Computed values

When ScHfIr2 (P4/mmm) is calculated with DFT-r2SCAN, the lattice constant a is 3.120 Å, the lattice constant c is 7.009 Å, the density is 14.79 g/cm³, the mean distance to the nearest neighbour is 2.807 Å and the shortest distance between two atoms is 2.797 Å. When a neutral Ga vacancy in In3Ga2P2Sb3 (C2) (30-atom cell) is calculated with DFT-r2SCAN, the mean outward shift of the defect site's first shell of neighbours is -0.300 Å and the largest shift of a host atom is 0.386 Å. When neutral antisite Zn on the Mg sublattice in Ga2ZnRh2Mg (P-3m1, #164) (relative to the pure elements, supercell of 36 atoms) is calculated with MACE-MPA-0 (machine-learned potential), the formation energy is 0.61 eV. We ran HSE12 on roterbärite (BiPdCuSe3) and found that its theoretical smallest direct gap is 1.495 eV. When the (11-20) surface of Fe2Ni5 (R-3m) (3.7 Å film) is calculated with DFT-PBEsol, the theoretical band gap is 0.00 eV. We ran AM05 on Ti2Nb4TaC7 (R-3m, #166) and found that its density of states within about 0.4 eV of the Fermi level is 0.327 states/eV per atom. We ran DFT-HSE06 on LaInO3 (Imma) and found that its volume is 14.1 Å³/atom. Experiment gives LaInO3 (Pnma) a volume of 13.97 Å³/atom (295 K, diffraction). When the (110) surface of CuNi4Pt5 (P4/mmm, #123) (5.7 Å thick layer) is calculated with DFT-r2SCAN, the net magnetic moment is 0.62 μB/atom.